Simulation summary

compound, symmetry, system, experimental value, functional, remark, result
bcc Fe, -, "(001) slab, 21.2 Å film", -, r2SCAN+rVV10, -, total magnetic moment per atom 2.69 μB/atom
AlBPN, "Pmc21, No. 26", -, -, SCAN, -, effective mass of electrons 0.53 m0
ordered HfSe1.5Te0.5, "P3m1, No. 156", "neutral Se_Te defect, 24-atom cell", -, DFT-LDA, -, "near-Fermi-level density of states (DOS, window half-width ≈ 0.4 eV) 0.158 states/eV per atom"
ordered Hf0.5Ti0.5SSe, "Pm, No. 6", "isolated sheet, 2 layers", -, DFT-LDA, doubtful, "near-Fermi-level density of states (DOS, window half-width ≈ 0.2 eV) 0.109 states/eV per atom"
ordered AlP0.5As0.5, "R3m, No. 160", "(11-20) slab, 5.9 Å film", -, PBE+D3, doubtful: it includes the strain energy of another functional's geometry, surface energy per unit area 1.05 J/m^2
TiNbSi4, P21/m, "(010) surface, 5.4 Å film", -, DFT (PBE), -, "near-Fermi-level density of states (DOS, window half-width ≈ 0.2 eV) 0.488 states/eV per atom"
wurtzite MgTe, -, -, "band gap = 3.49 eV (β, wurtzite, direct)", DFT (PBEsol), -, "computed direct gap Eg,dir 2.386 eV"
Ba2LaTaO6, R-3, "Hf substituting for Ta, 1 in 4", -, r2SCAN meta-GGA, -, computed largest energy gap near the Fermi level 4.216 eV; computed occupied-unoccupied gap 0.000 eV
MgCuAl2, "Cmcm, No. 63", "(001) slab, 7.1 Å film", -, MACE-MPA-0 (machine-learned potential), -, surface energy per unit area 1.17 J/m^2
SiO2, -, "film, in (0001) orientation,, about 9 Å thick, with S for the outermost O", -, HSE06@PBE, -, VBM depth below vacuum 7.98 eV
MnSe, "Fm-3m, No. 225", "(001) slab, 7.9 Å film", -, DFT (PBEsol), not the ground state, avg. NN distance rNN 2.601 Å; film thickness (nucleus to nucleus) 5.612 Å; shortest interatomic distance 2.577 Å
FeAl2B6, R-3m, -, -, SevenNet-0 (machine-learned potential), -, E_form -0.16 eV/atom
C, -, "F substituting for C in a sheet, 1 in 32", -, DFT (PBEsol), -, out-of-plane distance between the outermost atoms 2.019 Å; average distance from the impurity site to the 3 nearest atoms 2.018 Å; per-atom area change ΔA/A0 -2.275 %
TaNbCN, "R3m, No. 160", "(11-20) slab, 7.8 Å film", -, DFT (PBE), doubtful: it includes the strain energy of another functional's geometry, surface energy per unit area 2.77 J/m^2
CoNi2Fe, "P4/mmm, No. 123", -, -, r2SCAN meta-GGA, -, "near-Fermi-level density of states (DOS, window half-width ≈ 0.4 eV) 0.560 states/eV per atom; spin polarization near the Fermi level -54.12 %; maximum spin magnetic moment on a single atom 3.037 Bohr magnetons"
NbVN2, "P3m1, No. 156", "(11-20) slab, 4.7 Å film", -, DFT (PBE), -, "near-Fermi-level density of states (DOS, window half-width ≈ 0.2 eV) 0.501 states/eV per atom"
In2PO5, "P-1, No. 2", -, volume = 12.28 Å³/atom (diffraction), MACE-MPA-0 (machine-learned potential), -, volume per atom 13.2 A^3/atom
ZnCl2, I-42d, "(110) surface, 10.3 Å film", -, HSE06@PBE, -, electron affinity χ 3.71 eV
Cs2O, "R-3m, No. 166", "(11-20) slab, 10.6 Å film", -, MACE-MPA-0 (machine-learned potential), -, surface energy per unit area 0.18 J/m^2
laitakarite (Bi4Se3), "R-3m, No. 166", "neutral V_Bi defect (next to 3 Bi and 3 Se), 28-atom cell", -, PBE+D3(BJ), -, average outward relaxation of the first-neighbor shell around the defect -0.161 Å; max. displacement of host atoms 0.307 Å
SnSi2CGe2, "P3m1, No. 156", "B_Si defect (next to 1 C), under -2% of biaxial strain in the (0001) plane (on the ordered crystal's own axes), 5.56% B", -, DFT (PBEsol), -, computed occupied-unoccupied gap 0.000 eV
ordered In0.5Ga0.5P, "Pmn21, No. 31", "(110) slab, 7.1 Å film", -, r2SCAN meta-GGA, -, VBM depth below vacuum 4.59 eV
FeB-type YNi, -, -, -, DFT (PBEsol), -, "near-Fermi-level density of states (DOS, window half-width ≈ 0.2 eV) 0.742 states/eV per atom"
ordered Mg0.6Zn0.4O, "I4/mmm, No. 139", -, -, DFT (PBEsol), -, computed bandgap energy 2.17 eV
γ''-NbNi3, "I4/mmm, No. 139", -, volume = 12.14 Å³/atom (diffraction), DFT (PBEsol), -, volume per atom 11.9 A^3/atom
Fe2SeTe, P-6m2, "(11-20) surface, 7.8 Å film", -, DFT (PBE), -, work function Φ 4.14 eV
ordered Mg0.5Zn0.5GeO3, "R3, No. 146", -, -, SevenNet-l3i5 (machine-learned potential), -, E_form -1.84 eV/atom
cotunnite HfO2, "Pnma, No. 62", "(001) slab, 9.8 Å film", HfO2 (phase not stated): electron affinity = 2.5 eV, r2SCAN meta-GGA, -, electron affinity χ 3.55 eV
ordered Sn0.875Ge0.125, "P-43m, No. 215", "Ga_Ge defect, 1 in 4", -, r2SCAN meta-GGA, doubtful, substitutional energy -0.15 eV
ordered Mg0.5Cd0.5Se, "R3m, No. 160", "(11-20) slab, 6.4 Å film", -, HSE06 hybrid DFT, -, VBM depth below vacuum 6.42 eV
ZrTiNbN3, "P3m1, No. 156", -, -, DFT (PBEsol), -, E_form -1.66 eV/atom
hexagonal Na3Bi, "P63/mmc, No. 194", "(0001) slab, 9.6 Å film", -, HSE06 hybrid DFT, -, VBM depth below vacuum 3.08 eV